## trigonal InBN2 in P3m1
revPBE results
computed electronic band gap: 0.77 eV

## rhombohedral scandium aluminate in R3c
GW (G₀W₀@PBE) results
computed electronic band gap: 7.23 eV

## Hf2ZrTiO8 in P-4m2
DFT (PBE) results
computed electronic band gap: 2.37 eV

## tetragonal ordered PbS0.25Se0.75 in P4/mmm
DFT (PBEsol) results
remark: doubtful: the gap is so narrow that the bands may be crossed or inverted
computed electronic band gap: 0.08 eV

## monoclinic GeSiN2O in Cm, -3% uniaxial strain along [100], other dimensions held
HSE06@PBE results
computed electronic band gap: 5.07 eV

## trigonal ordered In0.5Al0.5N in P3m1, +1% biaxial strain in the (11-20) plane
GLLB-SC results
computed electronic band gap: 1.87 eV
expt.: In0.5Al0.5N (alloy, wurtzite, P63mc): optical gap = 2.56 eV (film, sputtered on sapphire, degenerate n-type 10^20-10^21 cm-3, Burstein-Moss shifted)

## orthorhombic ZnIn in Pmma, on the lattice of MgZn
BLYP results
computed electronic band gap: 0.00 eV

## monoclinic BaPO3 in P21/c
HSE06@PBE results
computed electronic band gap: 6.67 eV

## tetragonal In2GaPSb2 in I-4m2, +2% uniaxial strain along [001], other dimensions held
PBE0 results
computed electronic band gap: 0.86 eV

## NaAuBr2 in R-3m, at 1 GPa
HSE06@PBE results
computed electronic band gap: 1.91 eV

## BaPbZr2O6 in Amm2
PBE0@PBE results
computed electronic band gap: 5.78 eV

## trigonal CaGeMoO6 in P312
HSE03 results
computed electronic band gap: 2.93 eV

## monoclinic sodium zinc orthosilicate in Pc, -2.4% biaxial strain in the (001) plane
revPBE results
computed electronic band gap: 3.65 eV

## SnO2 in P6222
PBEsol+D3(BJ) results
computed electronic band gap: 1.73 eV
expt.: SnO2 (rutile, P42/mnm): band gap = 3.5 eV

## rhombohedral LaBiAl2O6 in R32, +0.75% biaxial strain in the (0001) plane
WC results
computed electronic band gap: 2.50 eV

## tetragonal MgTaNbO6 in P42nm, +2.25% biaxial strain in the (001) plane, other dimensions held
HSE06@PBE results
computed electronic band gap: 4.29 eV

## orthorhombic Li2AuF5 in Cmcm
r2SCAN+D4+SOC results
computed electronic band gap: 1.65 eV

## rhombohedral SrAl2SnO6 in R32, at 12 GPa
GLLB-SC results
computed electronic band gap: 2.54 eV

## tin monosulfide, isolated sheet, on the lattice of SnSe
HSE06@PBE results
computed electronic band gap: 2.13 eV

## orthorhombic KScPb2O6 in Amm2, at 12 GPa
DFT (PBEsol) results
remark: doubtful: the gap is so narrow that the bands may be crossed or inverted
computed electronic band gap: 0.06 eV

## rhombohedral ordered AlAs0.5Sb0.5 in R3m, +2% biaxial strain in the (11-20) plane, other dimensions held
TPSS results
computed electronic band gap: 0.41 eV

## Ge2PBr, isolated sheet
HSEsol results
computed electronic band gap: 1.63 eV

## trigonal ordered MoS1.5Te0.5 in P3m1, -0.75% uniaxial strain along [0001]
GW (G₀W₀@PBE) results
computed electronic band gap: 0.71 eV

## orthorhombic ordered Sc0.75In0.25N in Pmmm, +3% shear strain between [100] and [010]
PBEsol0 results
computed electronic band gap: 2.39 eV

## trigonal TiNb2CN2 in P-3m1
DFT (r2SCAN) results
computed electronic band gap: 0.00 eV

## orthorhombic ordered In0.25Al0.75P0.5As0.5 in Fmm2
HSE06@PBE results
computed electronic band gap: 1.94 eV

## B20 iron monosilicide, +2.4% uniaxial strain along [001]
DFT (PBEsol) results
remark: doubtful: the gap is so narrow that the bands may be crossed or inverted
computed electronic band gap: 0.09 eV
expt.: unstrained FeSi (P213): band gap = 0.06 eV (electrical transport)

## monoclinic Pb6SSe5 in P2/m
DFT (PBE) results
computed electronic band gap: 0.42 eV

## Pb2GaSbO6 in P4/mmm
DFT (r2SCAN) results
computed electronic band gap: 1.23 eV

## KH2PO3S in Cm
GW (G₀W₀@PBE) results
computed electronic band gap: 7.35 eV

## rhombohedral ScInGa2O6 in R3
hybrid DFT (HSE06) results
computed electronic band gap: 4.50 eV

## tetragonal ordered Ga0.25Al0.75Sb in P-4m2
DFT (LDA) results
computed electronic band gap: 0.79 eV